DFT results

| Crystal | Symmetry | Case | lab value | Theory | Volume [A^3/atom] |
|---|---|---|---|---|---|
| titanium monocarbide (TiC) | P63/mmc, #194 | at 8 GPa | TiC (Fm-3m) at ambient pressure: volume = 10.13 Å³/atom (diffraction) | SCAN | 10.4 |
| Al2In2Cu4S6TeSe | P1, #1 | at 1 GPa | - | DFT-PBEsol | 20.5 |
| Rh8Cu | I4/mmm | at 4 GPa | - | GFN1-xTB (tight binding) | 13.9 |
| ErSb2O4Cl | P4/mmm, #123 | - | - | DFT-r2SCAN | 15.5 |